Calculations on Cd2SnO4 (space group Pbam) with r2SCAN+rVV10 yield an average volume per atom of 12.6 A^3/atom. In the lab, Cd2SnO4 (Pbam) shows a volume of 12.51 Å³/atom (diffraction).
Calculations on Sc2WO6 (space group Pbcn, no. 60) with DFT-r2SCAN yield an average volume per atom of 11.5 A^3/atom.
Calculations on sulvanite Cu3NbTe4 (space group P-43m, no. 215) with r2SCAN+rVV10 yield an average volume per atom of 25.7 A^3/atom.
With DFT-r2SCAN, we obtain for Ti3Se4 (space group P63/m, no. 176) an average volume per atom of 21.8 A^3/atom.